First-principles data

At the rVV10 level, Mo2Se8VZr in P-3m1 shows a formation energy of -0.6 eV/atom.

At the DFT (PBEsol) level, Co5Pt3Pd2 in P2/m (spins ferromagnetic) shows a magnetization M of 1.1 μB per atom.

At the PET-MAD-S 1.6 (machine-learned potential) level, AlGaInP3 in P3m1 (remark: without LO-TO splitting) shows a highest phonon wavenumber at q = 0 (without LO–TO splitting) of 464 cm⁻¹.

At the PET-MAD-S 1.6 (machine-learned potential) level, AlNO4 in P3121 shows a cell volume per atom of 10 Å3/atom.

According to MACE-MPA-0 (machine-learned potential), Ag3I2Na3O2 in P-4m2 ((001) biaxial strain, ε = +1%) has a cell volume per atom of 21 Å3/atom.

At the GW (G₀W₀@PBE) level, ordered RuGe0.75Si0.25 in R3 (remark: doubtful: the step to a band edge, which was taken from another method's bands, may not hold here) shows a calculated Eg of 0.3 eV.

At the DFT (PBEsol) level, BrI2PbTl in Pmmm shows an a of 4.306 Å, a b-axis length of 5.698 Å, a lattice constant c of 8.334 Å, a density of 6.052 g/cm³, a mean nearest-neighbour distance of 3.220 Å and a smallest separation between any lead atom and another atom of 2.849 Å.

According to DFT (r2SCAN), rutile plumbic oxide has a lowest optical phonon frequency at Γ (imaginary shown as negative) of 43.70 cm⁻¹.

According to MACE-MPA-0 (machine-learned potential), BaO6SrZr2 in Cmcm ((001) biaxial strain, ε = +1.6%) has a strain energy of 6.603 meV/atom and an average in-plane stress (tensile positive) of 4.402 GPa.

According to GFN1-xTB (tight binding), zinc-blende Si0.5Ge0.5 has a cell volume per atom of 23 Å3/atom.

At the DFT (PBE) level, α-moly disilicide in I4/mmm ((110) biaxial strain, ε = +1%) shows an out-of-plane strain normal to (110) of -0.335 %.

At the DFT (PBEsol) level, chalcopyrite copper aluminium ditelluride shows a cell volume per atom of 27 Å3/atom.

At the rSCAN level, ordered Sc0.5Al0.5N in P4/mmm shows an elastic stiffness c33 of 414.3 GPa and an elastic stiffness c44 of 219.8 GPa.

In the lab, GaN (P63mc) shows a volume of 11.52 Å³/atom (diffraction). At the DFT (LDA) level, zinc-blende gallium mononitride shows a cell volume per atom of 11 Å3/atom.

According to DFT (PBE), ordered GaSb0.5As0.5 in P3m1 has a cell volume per atom of 27 Å3/atom.

According to DFT (LDA), spinel CdS4Y2 in Fd-3m ((001) biaxial strain, ε = -0.5%) has a cell volume per atom of 24 Å3/atom.

According to Stillinger-Weber (force field), Cd3HgS5Zn in Cm has a lowest optical phonon frequency at Γ (imaginary shown as negative) of 64.96 cm⁻¹.

According to DFT (PBE), Bi2Cd in I4122 has a cell volume per atom of 36 Å3/atom.

At the DFT (PBE) level, ordered Si2.5Ge0.5C2 in I-4 shows a cell volume per atom of 12 Å3/atom.

At the DFT (LDA) level, ordered In0.5Ga0.5Bi in P-4m2 shows a lowest optical phonon frequency at Γ (imaginary shown as negative) of 23.76 cm⁻¹.

According to MACE-MPA-0 (machine-learned potential), LiNbSe3 in R-3c has a cell volume per atom of 23 Å3/atom.

According to DFT (PBE), Al4BaPbTe8 in P422 has a cell volume per atom of 35 Å3/atom.

At the GFN1-xTB (tight binding) level, ordered Ge0.75Si0.25 in R3m ((0001) biaxial strain, ε = -2.25%) (remark: without LO-TO splitting) shows a highest phonon wavenumber at q = 0 (without LO–TO splitting) of 345 cm⁻¹.

At the CHGNet 0.3.0 (machine-learned potential) level, CdZnSSe in Pmm2 (+3.6% uniaxial strain along [010], other dimensions held) shows a strain energy of 6.819 meV/atom and a uniaxial stress (tension positive) of 2.233 GPa.

At the DFT (PBEsol) level, As2BaPt2Sr in P-3m1 (under uniaxial strain of -1% in the [11-20] direction) shows a cell volume per atom of 24 Å3/atom.

Experiment gives YNbO4 (β-fergusonite, C2/c) at ambient pressure a density of 5.57 g/cm³ (calculated from cell). At the DFT (r2SCAN) level, fergusonite YNbO4 in C2/c (at 5 GPa) shows a density of 5.701 g/cm³, a mean nearest-neighbour distance of 1.946 Å and a smallest separation between any niobium atom and another atom of 1.850 Å.

According to LDA+U, chromium orthoniobate in I-4m2 (+1% biaxial strain parallel to (110), zero out-of-plane strain) has a largest on-site spin moment of 2.966 μB.

According to PBE+U, Gd3RuRh in P63/m has a magnetization M of 4.4 μB per atom.

According to PET-OMat-S (machine-learned potential), Al4As2NP in Pmm2 (remark: doubtful: it includes the strain energy of another functional's geometry) has a formation energy of 0.0 eV/atom.

At the DFT (PBEsol) level, Co3Cu4Ni in C2 ((100) biaxial strain, ε = +1%) shows a calculated Eg of 0.0 eV.

Experimentally, SiO2 (P42/mnm) has a formation enthalpy of -874.4 kJ/mol (stishovite, 298 K). According to DFT (r2SCAN), stishovite (silicon(IV) oxide) (remark: doubtful: it includes the strain energy of another functional's geometry) has a formation energy of -2.9 eV/atom.

At the DFT (PBEsol) level, ordered In0.75Ga0.25Se in I-42m shows a density of 5.931 g/cm³, a mean nearest-neighbour distance of 2.670 Å, an a of 7.918 Å, a lattice constant c of 6.521 Å and an average distance from the Se site to its 2 nearest neighbors of 2.529 Å.